First-principles data

- MgHfPtPd in F-43m: TM (remark: doubtful: it includes the strain energy of another functional's geometry) enthalpy of formation -0.80 eV/atom
- Mo2Nb2CN3 in No. 10: PBEsol enthalpy of formation -0.80 eV/atom
- V3Ta2WC3 in No. 156: PBEsol enthalpy of formation -0.49 eV/atom
- Al4InNAs4 in Imm2: PBEsol enthalpy of formation -0.42 eV/atom
- Cu3GaLa2O6 in No. 12: HSE06 enthalpy of formation -2.04 eV/atom
- AgZnY6 in No. 139: r2SCAN enthalpy of formation -0.15 eV/atom
- Nb2CN in No. 156: PET-OMat-S (machine-learned potential) enthalpy of formation -0.35 eV/atom
- PbP2O6 in No. 12: HSE06 enthalpy of formation -1.85 eV/atom
- VB4 in Immm: r2SCAN enthalpy of formation -0.32 eV/atom
- RhInNa2Cl6 in No. 146: r2SCAN+D3(BJ) enthalpy of formation -1.43 eV/atom
- Cu3AsSe4 in No. 215: PET-OMAD-S (machine-learned potential) enthalpy of formation -0.12 eV/atom [experimental value: Cu3AsSe4 (I-42m): formation enthalpy = -146.3 kJ/mol (powder, 298 K, EMF)]
- GaAlNb5Ta3Ge2 in No. 1: vdW-DF2 enthalpy of formation -0.16 eV/atom
- Ca5Mg3Si4 in P-43m: r2SCAN enthalpy of formation -0.41 eV/atom
- Ga3Al3Ni2Ru4 in No. 139: OFR2 enthalpy of formation -0.50 eV/atom
- NbHfCS in No. 187: PBEsol+SOC (remark: doubtful: it includes the strain energy of another functional's geometry) enthalpy of formation -1.17 eV/atom
- Ta2Ag4AsPO12 in No. 1: WC (remark: doubtful: it includes the strain energy of another functional's geometry) enthalpy of formation -1.58 eV/atom
- GaAl2In3N6 in No. 12: PET-OMat-S (machine-learned potential) enthalpy of formation -0.19 eV/atom
- Al2Ga2SrBa in No. 99: PBEsol enthalpy of formation -0.42 eV/atom
- SnCa6S8 in No. 225: PET-OMat-S (machine-learned potential) enthalpy of formation -1.80 eV/atom
- Cu3HfS4 in No. 215: r2SCAN enthalpy of formation -0.72 eV/atom
- WB2 in No. 166: r2SCAN+rVV10 enthalpy of formation -0.35 eV/atom
- SnNbS2Se2 in No. 164: r2SCAN+rVV10 enthalpy of formation -0.76 eV/atom
- InNiYSi2 in No. 119: mBEEF enthalpy of formation -0.34 eV/atom
- CdMgCa2O4 in No. 65: LDA (remark: doubtful: it includes the strain energy of another functional's geometry) enthalpy of formation -2.74 eV/atom
- Al3AgY4 in No. 47: PET-OMAD-S (machine-learned potential) enthalpy of formation -0.40 eV/atom
- AuCo2MnN in No. 123: LDA enthalpy of formation -0.20 eV/atom
- AlAgTe2 in No. 166: PBEsol enthalpy of formation -0.14 eV/atom
- SnCa2Se2S2 in No. 55: r2SCAN+D3(BJ)-ATM enthalpy of formation -1.62 eV/atom
- AlTi2LaC in No. 123: r2SCAN enthalpy of formation -0.19 eV/atom
- ZnBe2MgSe2S2 in No. 3: PBEsol enthalpy of formation -0.93 eV/atom
- MgCa2N6C6O6 in No. 148: HSE06 enthalpy of formation -1.21 eV/atom
- Mg4CdS5 in I-4m2: LDA enthalpy of formation -1.28 eV/atom